1T-HfS2 (P-3m1, trigonal) (ε_biax = -1.2% in the (0001) plane) was studied in PBE+D3(BJ), where its energy relative to the unstrained cell equals 3.585 meV/atom and its mean in-plane stress, positive in tension equals -2.149 GPa.
hcp Os was studied in PET-MAD-S 1.6 (machine-learned potential), where its volume equals 14 Å³/atom. In experiments on it, the volume is 13.98 Å³/atom (diffraction).
fluorite-type SrF2 was studied in BLYP, where its volume equals 17 Å³/atom. Experiment gives it a volume of 16.26 Å³/atom (diffraction).
LaBiAl2O6 (R32) (-1.5% biaxial strain in the (0001) plane) was studied in DFT-PBE, where its energy relative to the unstrained cell equals 7.006 meV/atom and its mean in-plane stress, positive in tension equals -6.546 GPa.
Within DFT-PBEsol, a two-dimensional structure of NbTe2 is found to have a mean distance to the nearest neighbour of 2.786 Å, a height between the outermost atoms of 3.690 Å, a lattice constant a of 3.615 Å and a mean distance from the Nb site to its 6 nearest neighbours of 2.786 Å.
CSi2 (C2/m, monoclinic) (ε_biax = -0.8% in the (100) plane) was studied in GFN1-xTB (tight binding), where its density of states at the Fermi level equals 0.117 states/eV per atom, its energy relative to the unstrained cell equals 1.623 meV/atom and its mean in-plane stress, positive in tension equals -2.248 GPa.
NbNi4Sn (F-43m, cubic) (in the unit cell of ZrNi4Sn) was studied in rev-vdW-DF2, where its density of states within about 0.2 eV of the Fermi level equals 0.865 states/eV per atom, its spin polarisation near the Fermi level equals -23.48 % and its largest spin moment on one atom equals 0.205 μB.
Within DFT-PBE, Mg2CdSbCl3 (P4/mmm) is found to have a bulk modulus of 43 GPa.
TiMoRu3Co3 (Pm, monoclinic) was studied in SevenNet-l3i5 (machine-learned potential), where its volume equals 13 Å³/atom.
Zn4SSeTe2 (P-42m, tetragonal) was studied in PET-OMat-S (machine-learned potential), where its lowest optical phonon at the zone centre (negative if imaginary) equals 57.91 cm⁻¹.
β-MoNi4 was studied in DFT-PBEsol, where its density equals 9.793 g/cm³, its mean distance to the nearest neighbour equals 2.500 Å, its lattice constant a equals 5.652 Å, its lattice constant c equals 3.511 Å and its mean distance from the Mo site to its 12 nearest neighbours equals 2.515 Å. As measured, it has a = 5.683, c = 3.592 Å (β, tetragonal).
SnSiC2 (P-4m2) (+0.8% biaxial strain in the (001) plane) was studied in MACE-MPA-0 (machine-learned potential), where its energy relative to the unstrained cell equals 1.162 meV/atom and its mean in-plane stress, positive in tension equals 1.721 GPa.
Within rev-vdW-DF2, MoTi3NbN5 (I4mm, tetragonal) (in the unit cell of HfTi3NbN5) is found to have a density of states within about 0.2 eV of the Fermi level of 0.512 states/eV per atom.
Within DFT-r2SCAN, Ga3AlSb2As2 (Pmm2, orthorhombic) (ε_biax = +1% in the (100) plane) is found to have a theoretical smallest direct gap of 0.419 eV.
Within WC, Sc3AlN4 (P-43m, cubic) is found to have a mean electron effective mass of 0.49 m_e.
Within DFT-PBE, SiO2 (I4/mmm, tetragonal) is found to have a volume of 18 Å³/atom. In experiments on SiO2 (P3221), the volume is 12.57 Å³/atom (diffraction).
rutile TiO2 (P42/mnm, tetragonal) (uniaxial strain ε = +1.2% along [001]) was studied in GFN1-xTB (tight binding), where its energy relative to the unstrained cell equals 1.013 meV/atom and its uniaxial stress, positive in tension equals 2.858 GPa.
BiS2 (C2/m, monoclinic) (ε_biax = -2% in the (001) plane) was studied in PBE+D3(BJ), where its lattice constant a equals 15.48 Å, its lattice constant b equals 3.917 Å, its lattice constant c equals 11.22 Å, its density equals 6.673 g/cm³, its mean distance to the nearest neighbour equals 2.471 Å and its shortest distance from S to its first shell of neighbours equals 2.047 Å.
Within DFT-PBEsol, Mo2Pt4NiSi5 (Pm, monoclinic) (uniaxial strain ε = +1% along [001]) is found to have a density of states within about 0.4 eV of the Fermi level of 0.459 states/eV per atom, an energy relative to the unstrained cell of 0.751 meV/atom and a uniaxial stress, positive in tension of 1.826 GPa.
Zn2TiSnO6 (C2/m, monoclinic) was studied in MACE-MPA-0 (machine-learned potential), where its lowest optical phonon at the zone centre (negative if imaginary) equals -202.8 cm⁻¹.
Within DFT-PBEsol, MgZn3O4 (P3m1, trigonal) (biaxially strained by +2% in the (0001) plane, cell otherwise fixed) (remark: doubtful) is found to have a mean electronic relative permittivity of 4.610.
Within B3PW91, InS (P-6m2, hexagonal) (ε_biax = +1.5% in the (0001) plane) is found to have a theoretical smallest direct gap of 1.583 eV. As measured, unstrained InS (orthorhombic, Pnnm) has a smallest direct gap of 2.58 eV (single crystal, 10 K, optical absorption).
PbSi3C (C2/m, monoclinic) was studied in DFT-PBE, where its mean distance from the Pb site to its 4 nearest neighbours equals 2.970 Å.
A two-dimensional structure of HgSnCl4 was studied in DFT-PBE, where its mean distance to the nearest neighbour equals 2.758 Å, its height between the outermost atoms equals 3.004 Å, its lattice constant a equals 4.111 Å, its lattice constant b equals 7.209 Å and its mean distance from the Hg site to its 6 nearest neighbours equals 2.742 Å.
HgZnO2 (Cmmm) (+3.6% uniaxial strain along [100]) was studied in DFT-PBE, where its longest distance from Zn to its first shell of neighbours equals 2.022 Å and its mean transverse strain equals -1.056 %.
Li2InSn (Fm-3m, cubic) (pressure: 2 GPa) was studied in PET-OMAD-S (machine-learned potential), where its lowest optical phonon at the zone centre (negative if imaginary) equals 91.37 cm⁻¹.
Within DFT-PBEsol, a two-dimensional structure of CAsH6F (remark: doubtful) is found to have an electron affinity of 2.6 eV.
Lu2Pd2Pb (P4/mbm, tetragonal) was studied in DFT-r2SCAN, where its volume equals 21 Å³/atom. Experiment gives it a volume of 21.07 Å³/atom (diffraction).
Within DFT (LDA), Be5Pd (F-43m, cubic) is found to have a density of states within about 0.2 eV of the Fermi level of 0.145 states/eV per atom.
BaSr2Ti3O9 (P-3m1, trigonal) (ε_biax = +0.5% in the (0001) plane) was studied in DFT-PBEsol, where its volume equals 12 Å³/atom.
Within DFT-PBEsol, Mg4TeSSe2 (Pm, monoclinic) is found to have a mean distance from the Mg site to its 4 nearest neighbours of 2.597 Å.
Within r2SCAN+D3(BJ), Au2AgIn2 (P3m1, trigonal) (remark: doubtful: it includes the strain energy of another functional's geometry) is found to have a formation energy of 0.0 eV/atom.